Calculated properties

Al₄PAs₂Sb [No. 6] by DFT (PBEsol) → unit cell dimension a 6.656 Å, unit-cell edge length b 4.052 Å, lattice parameter c 7.028 Å, ρ 3.596 g/cm3, mean NN distance 2.442 Å, conventional-cell β 90.03 degrees
In₄GaAl₂P₇ [No. 160], -1% uniaxial strain along [0001] by DFT (PBEsol) → unit cell dimension a 4.037 Å, lattice parameter c 68.50 Å, ρ 4.120 g/cm3, mean NN distance 2.418 Å, minimum distance from Al to its nearest neighbors 2.344 Å, longest Al bond length in the first coordination shell 2.428 Å
Cd5Se2Te3 [I-4m2], at 2 GPa by DFT (PBE) → unit cell dimension a 4.508 Å, lattice parameter c 31.54 Å, ρ 5.714 g/cm3, mean NN distance 2.739 Å, minimum distance from Cd to its nearest neighbors 2.670 Å, longest Cd bond length in the first coordination shell 2.808 Å
NdCr4B [P6/mmm] by DFT (PBE) → unit cell dimension a 5.231 Å, lattice parameter c 7.069 Å
ZrSnSSe₃ [No. 156], +2.4% biaxial strain in the (0001) plane by r2SCAN+D3(BJ) → unit cell dimension a 3.866 Å, lattice parameter c 12.08 Å, ρ 5.088 g/cm3, mean NN distance 2.679 Å, minimum distance from Se to its nearest neighbors 2.723 Å, longest Se bond length in the first coordination shell 2.724 Å
half-Heusler HfPtGe [F-43m] by DFT (PBEsol) → unit cell dimension a 6.106 Å, ρ 13.02 g/cm3, mean NN distance 2.644 Å
PbZnTe₂ [No. 160] by DFT (PBEsol) → unit cell dimension a 4.346 Å, lattice parameter c 26.04 Å, ρ 6.171 g/cm3, mean NN distance 2.745 Å
wurtzite CdTe [P63mc], -0.8% biaxial strain in the (0001) plane by DFT (PBEsol) → unit cell dimension a 4.532 Å, lattice parameter c 7.541 Å, ρ 5.942 g/cm3, mean NN distance 2.791 Å, minimum distance from Cd to its nearest neighbors 2.791 Å, longest Cd bond length in the first coordination shell 2.801 Å; vs observed: unstrained CdTe (wurtzite, P63mc): a = 4.57, c = 7.47 Å (298 K), density 5.9 g/cm³ (300 K)
ZrSi₃O₈ [No. 5] by DFT (PBEsol) (remark: doubtful) → unit cell dimension a 7.433 Å
PtB₂CrO₆ [No. 148] by PBE+U → unit cell dimension a 4.719 Å, lattice parameter c 14.96 Å
Cs2AgInCl6 double perovskite [Fm-3m] by DFT (PBEsol) → unit cell dimension a 10.38 Å, ρ 4.163 g/cm3, mean NN distance 2.772 Å; vs observed: a = 10.481 Å (cubic double perovskite (elpasolite), powder XRD)
wurtzite CdS by DFT (PBE) → unit cell dimension a 4.203 Å, lattice parameter c 6.840 Å, ρ 4.584 g/cm3, mean NN distance 2.569 Å, shortest interatomic distance involving Cd 2.569 Å; vs observed: a = 4.135, c = 6.749 Å (wurtzite, from (10-10) surface unit mesh, LEED intensity analysis), density 4.82 g/cm³ (300 K)
La2ScFeO6 [P4/mmm], at 6 GPa by DFT (PBE) → unit cell dimension a 3.937 Å, lattice parameter c 7.780 Å, ρ 6.534 g/cm3, mean NN distance 2.087 Å, minimum distance from Fe to its nearest neighbors 1.861 Å, longest Fe bond length in the first coordination shell 1.969 Å
Mo4Se7Te [Pm] by PBE+D3(BJ) → unit cell dimension a 5.713 Å, unit-cell edge length b 3.301 Å, lattice parameter c 12.87 Å, ρ 7.279 g/cm3, mean NN distance 2.541 Å, conventional-cell β 90.02 degrees
Nb₂S₂SeTe [No. 156], P3m1 order with 31% unlike pairs by PBE+D3(BJ) → unit cell dimension a 3.404 Å, lattice parameter c 12.48 Å, ρ 6.049 g/cm3, mean NN distance 2.538 Å
Rb₂CaH₂Cl₂ [No. 123] by r2SCAN+D3(BJ) → unit cell dimension a 4.555 Å, ρ 2.388 g/cm3, mean NN distance 2.677 Å